Calculated properties

tetragonal AgHf$_{2}$ (No. 139), P = 1.5 GPa | DFT-PBEsol (remark: without LO-TO splitting) | top zone-centre optical mode: 164 cm⁻¹
tetragonal CrLa$_{2}$O$_{6}$V (No. 123) | DFT-PBEsol | calculated bandgap: 0.0 eV
RuCo4Si10 (R-3m), -1.5% uniaxial strain along [0001] | DFT-PBE | N(E) within ~0.4 eV of E$_{F}$: 0.383 states/eV per atom | E(ε) − E(0): 1.766 meV per atom | longitudinal stress in uniaxial tension (+) or compression (−): -2.570 GPa
BaCu2O2 (I41/amd), -3% biaxial strain in the (100) plane | DFT-PBE | volume per atom: 17 Å³ per atom; vs experiment: unstrained BaCu2O2 (I41/amd): volume = 16.48 Å³/atom (diffraction)
orthorhombic BaO$_{6}$SrZr$_{2}$ (No. 44) | DFT-r2SCAN (remark: doubtful) | hole eff. mass (directional harmonic avg.): 2.379 mₑ
ScGaO3 (R32), -1.2% biaxial strain in the (0001) plane | SevenNet-l3i5 (machine-learned potential) (remark: without LO-TO splitting) | top zone-centre optical mode: 644 cm⁻¹
tetragonal KLaO$_{6}$Ti$_{2}$ (No. 123), under biaxial strain of +2.4% in the (001) plane | PET-OMat-S+D3(BJ) (machine-learned potential) | volume per atom: 12 Å³ per atom
orthorhombic Gd$_{2}$Ru$_{3}$Sn$_{9}$ (No. 63) | PBE+U | net magnetization: 1.1 Bohr magnetons per atom
monoclinic GaMgN$_{4}$ScSn (No. 6) | DFT-PBEsol | compression modulus: 142 GPa
monoclinic S$_{3}$Se$_{4}$TeW$_{4}$ (No. 8), uniaxial [010] strain of +0.8% | PET-OMAD-S+D3(BJ) (machine-learned potential) | volume per atom: 19 Å³ per atom
orthorhombic GeO$_{4}$Sn (No. 65), uniaxial [010] strain of -1.2% | PET-OMat-S (machine-learned potential) | E(ε) − E(0): 1.839 meV per atom | longitudinal stress in uniaxial tension (+) or compression (−): -4.510 GPa
orthorhombic CPbSnTa (No. 25), P = 10 GPa | DFT-PBE | N(E) within ~0.2 eV of E$_{F}$: 0.585 states/eV per atom | average band velocity magnitude at E$_{F}$: 4.313 10⁵ m/s
rhombohedral C$_{2}$GeIn$_{4}$ (No. 160), P = 8 GPa | rev-vdW-DF2 | volume per atom: 18 Å³ per atom
monoclinic As$_{3}$Ga$_{2}$In$_{2}$Sb (No. 6) | DFT-PBEsol | volume per atom: 27 Å³ per atom
tetragonal Bi$_{2}$LiPZn$_{4}$ (No. 123) | PET-OMat-S (machine-learned potential) | E$_{form}$: 0.0 eV atom⁻¹
KBiRu2O6 (Imm2), -1.5% uniaxial strain along [001] | DFT-r2SCAN | a: 5.611 Å | b-axis length: 7.758 Å | unit-cell parameter c: 5.549 Å | volumetric mass density: 7.510 g/cm³ | average nearest-neighbor distance: 2.070 Å | shortest K–X distance (X in the first shell): 2.475 Å
cubic Ru$_{2}$TaTi (No. 225), fixed TiTaMo$_{2}$ cell | DFT-PBEsol | average band velocity magnitude at E$_{F}$: 3.047 10⁵ m/s
tetragonal FeMnNi$_{2}$ (No. 123), under biaxial strain of -2% in the (001) plane | DFT-r2SCAN | calculated bandgap: 0.0 eV
monoclinic AlLaO$_{8}$Ta$_{2}$ (No. 3) | DFT-PBE | volumetric mass density: 7.311 g/cm³ | average nearest-neighbor distance: 1.966 Å | a: 4.966 Å | b-axis length: 5.752 Å | unit-cell parameter c: 5.221 Å | conventional unit-cell parameter β: 92.74 degrees
Zr2TiNbC2Si2 (Pmm2), +1.6% biaxial strain in the (010) plane, other dimensions held | DFT-r2SCAN | average nearest-neighbor distance: 2.305 Å | shortest C–X distance (X in the first shell): 2.157 Å | maximum first-shell C–neighbour separation r$_{max}$: 2.419 Å
orthorhombic Ag$_{3}$Fe$_{3}$Ga$_{2}$ (No. 47), under +3.38% shear between [010] and [001] | DFT-r2SCAN | N(E) within ~0.2 eV of E$_{F}$: 0.659 states/eV per atom | spin polarization ratio near the Fermi energy: -53.22 % | highest spin magnetic moment among all atomic sites: 2.949 μB
cubic NbC (niobium carbide) (No. 216) | DFT-PBE | a: 4.829 Å | volumetric mass density: 6.187 g/cm³ | average nearest-neighbor distance: 2.091 Å | shortest C–X distance (X in the first shell): 2.091 Å | maximum first-shell C–neighbour separation r$_{max}$: 2.091 Å; vs experiment: NbC (cubic, Fm-3m): density = 7.82 g/cm³ (298 K)
InGaN2 (P-4m2), +1% biaxial strain in the (001) plane, other dimensions held | PET-OMAD-S (machine-learned potential) (remark: without LO-TO splitting) | top zone-centre optical mode: 590 cm⁻¹
K2SnCl6 (Fm-3m) | DFT-PBE | electron effective mass m*: 0.39 mₑ